Crystal	Symmetry	System	experiment	Theory	Result
Cu2CdSiSe2S2	C2, monoclinic	-	-	HSE06 hybrid DFT	largest eigenvalue of the κ_l tensor at room temperature (HSE06 + BTE) 3.73 W/m·K
Ta8Mo	I4/mmm, tetragonal	-	-	r2SCAN meta-GGA	cell volume per atom 17.7 Å^3/atom
mcbirneyite (copper(II) orthovanadate)	-	-	-	r2SCAN+U	thermal-conductivity-weighted median phonon mean free path Λ_50 at room temperature (Boltzmann transport, r2SCAN with Hubbard U) 7.0 nm; four-phonon contribution to the total scattering rate of heat-carrying phonons at room temperature (BTE, r2SCAN+U) 22.0 %
ordered HoTe0.2S0.8	R-3m, rhombohedral	-	-	r2SCAN+rVV10	compression modulus 100 GPa
CoRu3	P63/mmc	(20-21) surface, no spin	-	DFT-LDA	specific surface energy 3.39 J m⁻²
α-PbO2-type calcium chloride (110)	-	-	-	r2SCAN meta-GGA	IP 7.73 eV
nickel carbide (Ni3C)	R-3c, rhombohedral	(01-12) slab, no spin	-	DFT (PBEsol)	vacuum work function 4.76 eV
NaSb3O4Br2	Amm2	-	-	r2SCAN+rVV10	compression modulus 58 GPa
thortveitite-type scandium disilicate	-	-	thermal conductivity 9.3 W/(m K) (polycrystal, 295 K, steady-state thermoreflectance)	HSE06 hybrid DFT	κ_ph(300 K) along a from HSE06 Boltzmann transport calculations 10.34 W/m·K; κ_ph,b (300 K, HSE06 BTE) 9.71 W/m·K; c-axis lattice thermal conductivity at room temperature from the Boltzmann transport equation with HSE06 11.47 W/m·K; phonon mean free path at which the normalized cumulative κ_L reaches 0.5 (BTE with HSE06, T = 300 K) 48.6 nm; average isotopically pure lattice thermal conductivity at room temperature (BTE, HSE06) 10.53 W/m·K; fraction of the scattering of heat-carrying phonons arising from four-phonon (4ph) processes in an HSE06 Boltzmann transport calculation at room temperature 12.5 %
PbGeTe2	Pm, monoclinic	temperature: 300, mass of: Pb, mass: 118.7	-	Boltzmann equation in r2SCAN+rVV10, with Pb's mass set to 118.7	κ_l,avg (300 K, BTE, r2SCAN, mass of one element modified) 1.91 W/m·K; lattice thermal conductivity along the most conductive direction at room temperature (BTE, r2SCAN, atomic mass of one element changed) 2.51 W/m·K; lattice thermal conductivity along the least conductive direction at room temperature (BTE, r2SCAN, one element's atomic mass modified) 1.40 W/m·K; ratio of maximum to minimum directional lattice thermal conductivity at room temperature from the Boltzmann transport equation with r2SCAN and an altered atomic mass for one element 1.79; κ_lat (avg., isotopically pure, 300 K, r2SCAN-BTE, mass of one element modified) 1.92 W/m·K; mean phonon Γ/ω at room temperature (r2SCAN BTE, atomic mass of one species altered) 3.01 %
ordered Hg0.5Cd0.25Zn0.25S	I-42m, tetragonal	-	-	r2SCAN meta-GGA	magnetic moment 0.00 μB/atom
Fe3Pd13	Amm2, orthorhombic	-	-	r2SCAN meta-GGA	calculated density 11.06 g/cc; decomposition energy (negative if stable) 17 meV per atom; cohesive energy per atom 4.33 eV atom⁻¹; N(E_F) 0.61 per eV per atom
Sc2Au	Pnma	-	-	r2SCAN meta-GGA	compression modulus 91 GPa
Li2Cd5O5	Amm2, orthorhombic	-	-	r2SCAN meta-GGA	magnetic moment 0.00 μB/atom
Ra4ZrO6	R-3c	-	-	r2SCAN meta-GGA	E_f -2.94 eV atom⁻¹
Ba2PdZn	R3m	-	-	rev-vdW-DF2	calculated bandgap energy 0.00 eV